Simulation summary

compound & symmetry & case & functional & remark & result & experimental value \\
\hline
Mg2Hf4CN & P-3m1 & - & MACE-MPA-0 (machine-learned potential) & - & B0 88 GPa & - \\
cubic CsRb₂As & Fm3̄m, No. 225 & - & DFT-PBEsol & - & elastic stiffness c44 10.99 GPa; Voigt-Reuss-Hill Poisson ratio ν_VRH 0.282; longitudinal wave velocity of the polycrystalline aggregate 2.380 km s⁻¹; polycrystalline shear wave velocity 1.312 km s⁻¹; Debye temperature ΘD from the average sound velocity 129.9 K & - \\
trigonal ordered Ga₀.₈₇₅Al₀.₁₂₅Te & P3m1, No. 156 & - & HSE06+D3(BJ) & - & average volume per atom 28.8 Å³/atom & - \\
In3Ga2N5 & I-4m2 & - & PET-OMAD-S (machine-learned potential) & - & elastic stiffness c44 89.75 GPa; Voigt-Reuss-Hill Poisson ratio ν_VRH 0.309; empirical Vickers hardness estimate 9.739 GPa; longitudinal wave velocity of the polycrystalline aggregate 5.909 km s⁻¹; polycrystalline shear wave velocity 3.107 km s⁻¹; Debye temperature ΘD from the average sound velocity 431.6 K & - \\
trigonal MoZnInF₆ & P312, No. 149 & - & PBEsol+DMFT & - & maximum long-time d-shell magnetic moment in the paramagnetic phase 2.875 μB; max. d-shell μ_inst 2.967 μB & - \\
M-yttrium orthotantalate & - & uniaxially strained by +3% along [100], zero transverse strain & PBE0 & - & calculated lowest direct bandgap 6.713 eV; strain energy Es 9.270 meV/atom; axial stress under uniaxial loading (tensile positive) 7.597 GPa & unstrained YTaO4 (C2/c): optical gap = 5.0 eV (single crystal, absorption edge from Tauc plots of polarized transmittance) \\
orthorhombic MgZn₂O₃ & Imm2, No. 44 & - & mBEEF & - & E − E(P3̄m1) -75.81 meV/atom & - \\
cubic ScZrRuFe & F4̄3m, No. 216 & - & LAK & doubtful: it includes the strain energy of another functional's geometry & ΔHf -0.20 eV/atom & - \\
GaAl3N2P2 & Pm & +1.5% uniaxial strain along [001] & DFT (r2SCAN) & - & maximum first-shell P–neighbour separation r_max 2.386 Å; average lateral strain -0.374 % & - \\
triclinic H₂AlCl₅ & P1, No. 1 & - & DFT (LDA) & - & Voigt–Reuss–Hill shear modulus 7.46 GPa; VRH-averaged elastic modulus E 18.56 GPa; Voigt-Reuss-Hill Poisson ratio ν_VRH 0.245 & - \\
tetragonal Zr₄FeNi & I422, No. 97 & - & WC & doubtful: it includes the strain energy of another functional's geometry & ΔH_mix relative to Zr₂Ni (I4/mcm) and Zr₂Fe (I4/mcm) 16.62 meV/atom & - \\
KNaCa2F2Br4 & Amm2 & - & SevenNet-0 (machine-learned potential) & - & B0 21 GPa & - \\
rhombohedral ZnSnF₆ (zinc hexafluorostannate) & R3̄, No. 148 & +3% biaxial (0001) strain at constant perpendicular cell length & DFT (r2SCAN) & - & calculated band gap 4.60 eV & - \\
LaTi2Zn4 & I4/mmm & - & DFT (r2SCAN) & - & ΔHf -0.30 eV/atom & - \\
Pd5PtAg2 & P2/m & - & PET-OMAD-S (machine-learned potential) & - & Voigt–Reuss–Hill shear modulus 49.75 GPa; VRH-averaged elastic modulus E 136.3 GPa; highest zone-center phonon frequency of the computed cell 220.3 cm^-1; ΔH_mix relative to Pt₃Ag (R3̄m) and Pd₃Ag (R3̄m) -11.62 meV/atom; Voigt-Reuss-Hill Poisson ratio ν_VRH 0.370; longitudinal wave velocity of the polycrystalline aggregate 4.297 km s⁻¹ & - \\
tetragonal Ti₄IrAu & P4/mmm, No. 123 & - & DFT (r2SCAN) & - & average volume per atom 16.2 Å³/atom & - \\
Mg2Zn4Se5Te & P3 & - & PET-MAD-S 1.6 (machine-learned potential) & - & elastic stiffness c44 18.91 GPa; highest zone-center phonon frequency of the computed cell 287.7 cm^-1; Voigt-Reuss-Hill Poisson ratio ν_VRH 0.313; longitudinal wave velocity of the polycrystalline aggregate 4.236 km s⁻¹; polycrystalline shear wave velocity 2.210 km s⁻¹; Debye temperature ΘD from the average sound velocity 252.1 K & - \\
chalcopyrite silver indium disulfide & - & - & hybrid DFT (HSE06) & - & calculated band gap 1.49 eV & band gap = 1.87 eV (tetragonal chalcopyrite) \\
LiTaO3 & P-1 & - & r2SCAN+D3(BJ) & - & ΔHf -2.89 eV/atom & LiTaO3 (rhombohedral, R3c): formation enthalpy = -2.935 eV/atom (powder, 298 K, oxide melt solution calorimetry with thermochemical cycle) \\
tetragonal Ti₅W₃ & P4/mmm, No. 123 & - & DFT-PBEsol & doubtful & phonon contribution to the basal-plane electrical resistivity at 300 K 60.78 micro-ohm cm; phonon-limited electrical resistivity ρc at 300 K 160.2 micro-ohm cm; EPC constant λ 1.959; conduction-electron mean free path at 300 K 1.001 nm & - \\
tetragonal CrNi₂Ag & P4/mmm, No. 123 & - & MACE-MPA-0 (machine-learned potential) & - & ΔHf 0.17 eV/atom & - \\
BeCa2O3 & Imm2 & - & DFT-PBEsol & doubtful: two programs disagree under PBEsol & Voigt–Reuss–Hill shear modulus 37.22 GPa; VRH-averaged elastic modulus E 99.60 GPa; Voigt-Reuss-Hill Poisson ratio ν_VRH 0.338; longitudinal wave velocity of the polycrystalline aggregate 6.736 km s⁻¹; polycrystalline shear wave velocity 3.332 km s⁻¹; Debye temperature ΘD from the average sound velocity 495.9 K & - \\
tetragonal PdSe (palladium monoselenide) & P4₂/mmc, No. 131 & P = 1.5 GPa & vdW-DF3-opt1 & - & average volume per atom 21.3 Å³/atom & PdSe (P42/mbc) at ambient pressure: volume = 19.50 Å³/atom (153 K, diffraction) \\
monoclinic BiSb₃S₄Te₂ & Cm, No. 8 & under uniaxial strain of -2% in the [010] direction & r2SCAN+D3(BJ)-ATM+SOC & - & calculated band gap 0.33 eV & - \\
cubic Fr₂AgAsCl₆ & Fm3̄m, No. 225 & (001) in-plane biaxial strain of +2.4% & MS-B86bl & - & strain energy Es 0.329 meV/atom; average in-plane stress (tensile positive) 0.125 GPa & - \\
rhombohedral ordered ZnS₀.₂Te₀.₈ & R3m, No. 160 & - & Stillinger-Weber (force field) & - & Voigt–Reuss–Hill shear modulus 26.78 GPa; VRH-averaged elastic modulus E 71.17 GPa; elastic stiffness c11 115.6 GPa; elastic stiffness c12 57.09 GPa; elastic stiffness c13 45.33 GPa; elastic stiffness c33 101.3 GPa & - \\
tetragonal Zr₂Co & I4/mcm, No. 140 & - & DFT (LDA) & - & average volume per atom 17.1 Å³/atom & volume = 18.62 Å³/atom (diffraction) \\
triclinic MgP₄O₈ & P1̄, No. 2 & - & OFR2 & doubtful & effective mass of electrons 7.24 m₀ & - \\
Sr2ZnO2ClBr & I4mm & - & vdW-DF-C09 & - & ΔHf -2.61 eV/atom & - \\
tetragonal Cu₂SiO₄ & I4̄2d, No. 122 & (001) in-plane biaxial strain of +0.8% & WC & - & average DOS within approximately ±0.4 eV of the Fermi level 0.902 states/eV per atom; spin polarisation in the vicinity of the Fermi level -16.46 %; max. atomic spin moment ms 0.227 μB & - \\
tetragonal HfFeGa₅ & P4/mmm, No. 123 & - & hybrid DFT (HSE06) & - & ΔHf -0.15 eV/atom & - \\
Cs2LiAlCl6 & Fm-3m & - & PET-OMAD-S+D3(BJ) (machine-learned potential) & without LO-TO splitting & highest-frequency Γ mode without LO–TO splitting 346 cm^-1 & - \\